Computed values

revTPSS run on InScN2 (space group C2/m) finished: theoretical band gap = 1.30 eV
HSE06@PBE run on α-gallium phosphate (space group P3121), (0001) in-plane biaxial strain of +2.4% finished: theoretical band gap = 6.19 eV [observed: unstrained GaPO4 (P3121): band gap = 7.1 eV]
HSE06 run on Ti2PbSrO6 (space group P4/mmm) finished: theoretical band gap = 3.25 eV [observed: Pb0.5Sr0.5TiO3 (alloy): optical gap = 3.55 eV (film)]
HSE06 run on Pb2ScSbO6 (space group P4/mmm), at p = 4 GPa finished: theoretical band gap = 3.37 eV
PBEsol run on SnTi2Pb3O9 (space group P4/mmm), at p = 3 GPa finished: theoretical band gap = 1.70 eV
HSE06@PBE run on HfZrGe2O8 (space group I-4), -2.25% biaxial strain in the (001) plane, other dimensions held finished: theoretical band gap = 6.12 eV
HSE06@PBE run on R-niobium(V) oxide (space group C2/m), (001) in-plane biaxial strain of +2% (remark: doubtful: the result may owe much to the strain of another method's geometry) finished: theoretical band gap = 4.17 eV [observed: Nb2O5 (phase not stated): band gap = 3.4 eV (n-type)]
PBEsol run on Fe3Co8Pd (space group P2/m), -1% biaxial strain in the (010) plane finished: theoretical band gap = 0.00 eV
HSE06@PBE run on AlInP2 (space group P3m1), +2% uniaxial strain parallel to [1-100] finished: theoretical band gap = 1.67 eV [observed: In0.5Al0.5P (zincblende random alloy, F-43m): smallest direct gap = 2.6 eV (film, low-temperature optical absorption)]
WC run on alane (AlH3) (space group R-3c), at p = 4.5 GPa finished: theoretical band gap = 2.66 eV [observed: AlH3 (R-3c) at ambient pressure: optical gap = 3.72 eV (powder, UV-vis diffuse reflectance absorption edge)]
LDA run on moganite (SiO2) (space group C2/c), +2% uniaxial strain along [001] finished: theoretical band gap = 5.64 eV [observed: unstrained SiO2 (phase not stated): band gap = 9.0 eV (indirect)]
GW (G0W0@PBE) run on antiferrodistortive STO finished: theoretical band gap = 3.57 eV [observed: band gap = 3.22 eV (perovskite, single crystal, 8 K, photoluminescence)]